Benchmark for Cs4CaMg3F12 (R-3m)

Volume. Experiment gives 16.65 Å³/atom (293 K, diffraction). Calculations give 16.77 Å³/atom with r2SCAN.